DFT results

[PBEsol] AgIn5Sb (space group #107), (100) face, slab thickness = 8.2 Å (remark: doubtful: the cells may differ in a second way, such as a distortion that only some of them made, so their differences needn't come from the stated change): DOS near E_F (about ±0.2 eV) = 0.490 states/eV per atom
[LDA] ZrTiPt2Si2 (space group #26), substitutional Zn impurity at the Pt site (next to 2 Pt, 4 Si, 4 Ti and 2 Zr), 1/8 substitution (remark: doubtful: it includes the strain energy of another functional's geometry): energy of substitution = 2.0 eV
[HSE06] TeO3 (space group R-3c), Se substituting for O, 1 in 24: calculated largest energy gap near the Fermi level = 1.174 eV, calculated electronic gap between occupied and empty levels = 0.650 eV [experiment: undoped TeO3 (VF3-type rhombohedral (phase I, beta-TeO3), R-3c): band gap = 3.25 eV (powder)]
[HSEsol] Pt8PdAl2 (space group #2), neutral Pt monovacancy (site 4 of 4), supercell size: 33 atoms: DOS near E_F (about ±0.4 eV) = 0.506 states/eV per atom
[PBEsol] Ba4Zn2BiSb3 (space group #8): heat of formation = -0.8 eV per atom
[GAM] Ti2Se3 (space group #11), (010) face, slab thickness = 5.3 Å: DOS near E_F (about ±0.2 eV) = 0.632 states/eV per atom
[PET-OMat-S+D3(BJ) (machine-learned potential)] SrYCuSTe2 (space group #63): heat of formation = -1.4 eV per atom
[GW (G0W0 from PBEsol)] Rb2TeBr4I2 (space group I4/m), (101) surface, 12.7 Å film: calculated E_g = 3.8 eV
[PBEsol] LaFI2, 2D slab: E_vac − E_CBM = 3.8 eV
[PET-MAD-S 1.6+D3(BJ) (machine-learned potential)] MgHgZn2Te3Se (space group P1): polycrystalline shear wave velocity = 1.798 km/s, elastic Debye temperature θ_D = 194.8 K
[LDA] NiWP2 (space group #194): DOS near E_F (about ±0.2 eV) = 0.279 states/eV per atom
[r2SCAN] NaCuZrTe3 (space group Pnma), (100) surface, 22.1 Å film: surface formation energy = 0.2 J/m²